Simulation summary

- Hg2AgRb3Cl8 (space group P-3m1): r2SCAN+rVV10 mean Bader basin volume (Rb) 30.2 Å³, mean Bader basin volume (Ag) 18.1 Å³, mean Bader basin volume (Hg) 25.0 Å³, mean Bader basin volume (Cl) 33.6 Å³
- C6H10Cl6O2 (space group P21/c): r2SCAN+rVV10 field gradient Vzz (O) -18.5 ×10²¹ V/m², field gradient's asymmetry (O) 0.85, quadrupole coupling size (O) 11.5 MHz, highest NQR line (O) 3.11 MHz
- Cu2SrSi (space group R-3m): r2SCAN daylight through a 10 nm film 42 %, width of hyperbolic range 0.00 eV, mean interband ε2 from 800 to 2500 nm 14
- Zn2TiHf3 (space group P4mm): r2SCAN net moment 0.00 μB/atom
- ZnAu5Ca6 (space group Immm): r2SCAN volume 23.5 Å³/atom
- Pt3Rh4Ni2 (space group C2/m): r2SCAN plasma frequency 5.13 eV, rms Fermi velocity 3.48 ×10⁵ m/s, resistivity times mean free path 7.28 ×10⁻¹⁶ Ω m², lowest plasma frequency 4.45 eV, highest plasma frequency 5.49 eV, resistivity times mean free path along best axis 6.50 ×10⁻¹⁶ Ω m²
- YBiAs2O8 (space group I-4m2): r2SCAN shifted to the HSE06 gap+SOC refractive index at 589 nm (across c) 1.99, refractive index at 589 nm (along c) 2.05
- Th2NBr3 (space group C2/m): r2SCAN+rVV10 electron density of states mass 5.9 m_e, effective density of conduction states at 300 K 3.6e+20 per cm³, distance to the next conduction band of its spin 0.15 eV, hole mass 11 m_e, hole density of states mass 9.5 m_e, effective density of valence states at 300 K 7.3e+20 per cm³
- Zn9Y3Ge2 (space group Immm): r2SCAN electrons per atom (filled shells, Ge 4p) 3.8, band centre from the Fermi level (filled shells, Ge 4p) -3.31 eV
- AgNi2GaF8 (space group Cmmm): r2SCAN+U mean Bader basin volume (Ag) 17.7 Å³, mean Bader basin volume (Ni) 9.5 Å³, mean Bader basin volume (Ga) 6.6 Å³, mean Bader basin volume (F) 13.0 Å³
- In3Ag12Cu (space group P4/mmm): r2SCAN absorption of a small sphere in water (400 to 700 nm) 23 μm²/μm³, absorption of a small sphere in water (700 to 1350 nm) 1.2 μm²/μm³
- Ag2SbTe (space group Amm2): r2SCAN nearest neighbours (Ag–Sb) 2.90 Å, nearest neighbours (Ag–Ag) 3.00 Å, nearest neighbours (Te–Te) 3.07 Å
- Co2MgBaF8 (space group P-1): r2SCAN+U mean electron mass 3.60 m_e
- Mn2ZnO4 (space group Fddd): r2SCAN+U electrons per atom (filled shells, Zn 3d) 9.9, band centre from the valence band top (filled shells, Zn 3d) -5.29 eV, electrons per atom (filled shells, Mn 3d) 4.9, band centre from the valence band top (filled shells, Mn 3d) -3.71 eV, electrons per atom (filled shells, O 2p) 5.2, band centre from the valence band top (filled shells, O 2p) -3.79 eV
- Nb2RhPd6 (space group C2/m): r2SCAN calculated band gap 0.00 eV
- GaZn2La8 (space group C2/m): r2SCAN colour CIELAB (L*) 85, colour CIELAB (a*) 0.00, colour CIELAB (b*) 0.00, colour CIELAB (C*) 0.00
- AlRuTh (space group Pnma): r2SCAN mean Bader basin volume (Th) 22.2 Å³, mean Bader basin volume (Ru) 26.8 Å³, mean Bader basin volume (Al) 11.4 Å³
- V2Cu2O7 (space group C2/c): r2SCAN shear modulus 29.1 GPa, Young's modulus 73.5 GPa, Poisson ratio 0.26, density 4.26 g/cm³, hydrostatic bulk modulus 17.1 GPa, universal anisotropy index 14; vs expt.: density = 3.869 g/cm³ (β (ziesite), calculated from X-ray cell), bulk modulus = 53.9 GPa (single crystal, single-crystal X-ray diffraction in helium)
- Sn3PtSr (space group I4mm): r2SCAN field gradient Vzz (Sr) 1.48 ×10²¹ V/m², field gradient's asymmetry (Sr) 0.00, quadrupole coupling size (Sr) 10.9 MHz, highest NQR line (Sr) 1.81 MHz
- CuFeHf4 (space group P4/mmm): r2SCAN largest spin moment within a sphere 1.37 μB
- Co4Ga3Ge (space group R3): r2SCAN density 8.82 g/cm³
- Pb2AgK3O6 (space group C2/m): r2SCAN mean Bader charge (K) 0.83 e, mean Bader charge (Ag) 0.58 e, mean Bader charge (Pb) 2.01 e, mean Bader charge (O) -1.18 e
- Pd4NiSr2Ge3 (space group P-4m2): r2SCAN states at the Fermi level per eV per atom of its element (Sr 4d) 0.37, states at the Fermi level per eV per atom of its element (Ni 3d) 1.16, states at the Fermi level per eV per atom of its element (Pd 4d) 0.30, states at the Fermi level per eV per atom of its element (Ge 4s) 0.044, states at the Fermi level per eV per atom of its element (Ge 4p) 0.58
- In2CaS4 (space group Cmcm): r2SCAN+SOC valence spin splitting 0.00 meV, valence spin splitting coefficient α 0.00 eV Å, conduction spin splitting 0.00 meV, conduction spin splitting coefficient α 0.00 eV Å
- BiSn4 (space group R-3m): r2SCAN+rVV10 absorption of a small sphere in water (400 to 700 nm) 5.2 μm²/μm³, absorption of a small sphere in water (700 to 1350 nm) 1.3 μm²/μm³
- BiCoS2 (space group R-3m): r2SCAN states at the Fermi level per eV per atom of its element (Bi 6s) 0.034, states at the Fermi level per eV per atom of its element (Bi 6p) 0.35, states at the Fermi level per eV per atom of its element (Co 3d) 0.066, states at the Fermi level per eV per atom of its element (S 3p) 0.031
- La3N2I3 (space group Cmcm): r2SCAN+rVV10 nearest neighbours (La–N) 2.33 Å, nearest neighbours (La–I) 3.19 Å
- ThRa2S6 (space group P42/nmc): r2SCAN+rVV10 energy above hull 0.0 meV/atom, cohesive energy 5.03 eV/atom, density 5.77 g/cm³, formation energy with spin-orbit coupling -1.900 eV/atom
- Ga3Co2Sc (space group Cmcm): r2SCAN elastic constant (C44) 56.4 GPa, elastic constant (C55) 59.2 GPa, elastic constant (C66) 28.5 GPa
- Zn6Au5Pd (space group Immm): r2SCAN reflectance (450 nm) 55 %, reflectance (550 nm) 65 %, reflectance (633 nm) 86 %, reflectance (650 nm) 88 %
- IrNiBiO6 (space group P42nm): r2SCAN+U shear modulus 78.0 GPa, Young's modulus 203 GPa, Poisson ratio 0.30, density 8.80 g/cm³, hydrostatic bulk modulus 167 GPa, universal anisotropy index 2.1
- Sc3Ir4Al (space group Pmmm): r2SCAN permittivity at 633 nm (ε1) -3.3, permittivity at 633 nm (ε2) 15